Simulation summary

DFT (PBEsol) gives Be (beryllium) [No. 194] a lattice constant a of 2.255 Å, a lattice constant c of 3.568 Å, a density of 1.905 g/cm³, a mean distance to the nearest neighbour of 2.208 Å and a mean distance from Be to its 12 nearest neighbours of 2.232 Å. When it is measured, a = 2.286, c = 3.583 Å (hcp, 291 K) and the density is 1.84 g/cm³ (wire).
DFT (PBEsol) gives rock-salt MgS [Fm-3m] (at 5 GPa) a lattice constant a of 5.082 Å, a density of 2.853 g/cm³, a mean distance to the nearest neighbour of 2.541 Å, a shortest distance from Mg to its first shell of neighbours of 2.541 Å, a longest distance from Mg to its first shell of neighbours of 2.541 Å and a change in volume of -5.484 %. In experiments on MgS (NaCl type, Fm-3m) at ambient pressure, the density is 2.66 g/cm³. In experiments on MgS (cubic, Fm-3m) at ambient pressure, a = 5.2 Å (298 K).
DFT (PBEsol) gives As₂CaMg₂ [No. 164] (external pressure of 4 GPa) a lattice constant a of 4.256 Å, a lattice constant c of 6.847 Å, a density of 3.688 g/cm³, a mean distance to the nearest neighbour of 2.669 Å, a shortest distance from As to its first shell of neighbours of 2.594 Å and a longest distance from As to its first shell of neighbours of 2.969 Å. In experiments on As2CaMg2 (Al2CaSi2 type, P-3m1) at ambient pressure, the density is 3.4 g/cm³ (X-ray density). In experiments on As2CaMg2 (P-3m1) at ambient pressure, a = 4.34, c = 7.13 Å (diffraction).
DFT (PBEsol) predicts that CMoSiW [No. 156] has a lattice constant a of 2.961 Å, a lattice constant c of 6.502 Å, a density of 10.76 g/cm³ and a mean distance to the nearest neighbour of 2.277 Å.
DFT (PBEsol) gives nickeline (nickel monoarsenide) [No. 194] (biaxial ε_∥ = -1%, (11-20) plane) a lattice constant a of 3.583 Å, a lattice constant c of 4.892 Å, a density of 8.076 g/cm³, a mean distance to the nearest neighbour of 2.408 Å, a shortest distance from Ni to its first shell of neighbours of 2.408 Å and a longest distance from Ni to its first shell of neighbours of 2.446 Å. Experimentally, unstrained NiAs (nickeline, P63/mmc) has a = 3.602, c = 5.009 Å and a density of 7.78 g/cm³ (from specific gravity).
DFT (PBEsol) predicts that Ga2AlN3 [I-4m2] (-0.5% biaxial strain in the (001) plane) has a lattice constant a of 3.140 Å, a lattice constant c of 13.42 Å, a density of 5.231 g/cm³, a mean distance to the nearest neighbour of 1.919 Å, a shortest distance from Al to its first shell of neighbours of 1.895 Å and a longest distance from Al to its first shell of neighbours of 1.895 Å.
DFT (PBEsol) predicts that MgGeN₂ (magnesium germanium nitride) [No. 156] has a lattice constant a of 3.209 Å, a lattice constant c of 5.374 Å, a density of 4.329 g/cm³, a mean distance to the nearest neighbour of 1.876 Å, a shortest distance from Mg to its first shell of neighbours of 1.987 Å and a longest distance from Mg to its first shell of neighbours of 2.151 Å. In the lab, MgGeN2 (Pna21) shows a density of 4.41 g/cm³ (X-ray density, X-ray powder diffraction).
DFT (PBEsol) predicts that NaCl-type indium(II) telluride (external pressure of 1.5 GPa) has a lattice constant a of 6.101 Å, a density of 7.089 g/cm³, a mean distance to the nearest neighbour of 3.051 Å, a shortest distance from In to its first shell of neighbours of 3.051 Å, a longest distance from In to its first shell of neighbours of 3.051 Å and a change in volume of -2.805 %. Measurements on InTe (Fm-3m) at ambient pressure find a = 6.154 Å. Measurements on InTe (tetragonal, I4/mcm) at ambient pressure find a density of 6.29 g/cm³.
DFT (PBEsol) predicts that sudburyite (palladium monoantimonide) [No. 194] (biaxial ε_∥ = +2%, (0001) plane) has a lattice constant a of 4.169 Å, a lattice constant c of 5.464 Å, a density of 9.213 g/cm³, a mean distance to the nearest neighbour of 2.750 Å, a shortest distance from Sb to its first shell of neighbours of 2.768 Å and a longest distance from Sb to its first shell of neighbours of 2.768 Å. Experimentally, unstrained PdSb (sudburyite, P63/mmc) has a = 4.083, c = 5.602 Å and a density of 9.41 g/cm³ (X-ray density).
DFT (PBEsol) predicts that rock-salt yttrium monoarsenide [No. 225] has a lattice constant a of 5.750 Å, a density of 5.723 g/cm³, a mean distance to the nearest neighbour of 2.875 Å and a mean distance from As to its 6 nearest neighbours of 2.875 Å. As measured, it has a = 5.786 Å (NaCl type) and a density of 5.59 g/cm³ (298 K).
DFT (PBEsol) predicts that rock-salt LaP [Fm-3m] has a lattice constant a of 5.978 Å, a density of 5.281 g/cm³, a mean distance to the nearest neighbour of 2.989 Å, a shortest distance from La to its first shell of neighbours of 2.989 Å and a longest distance from La to its first shell of neighbours of 2.989 Å. When it is measured, a = 6.025 Å (X-ray diffraction) and the density is 5.22 g/cm³.
DFT (PBEsol) predicts that rock-salt PbSe [Fm-3m] (at 4 GPa) has a lattice constant a of 5.969 Å, a density of 8.939 g/cm³, a mean distance to the nearest neighbour of 2.984 Å, a shortest distance from Se to its first shell of neighbours of 2.984 Å, a longest distance from Se to its first shell of neighbours of 2.984 Å and a change in volume of -6.483 %. Experiment gives PbSe (Fm-3m) at ambient pressure a density of 8.15 g/cm³ (300 K). Experiment gives PbSe (NaCl type, Fm-3m) at ambient pressure a = 6.127 Å (300 K).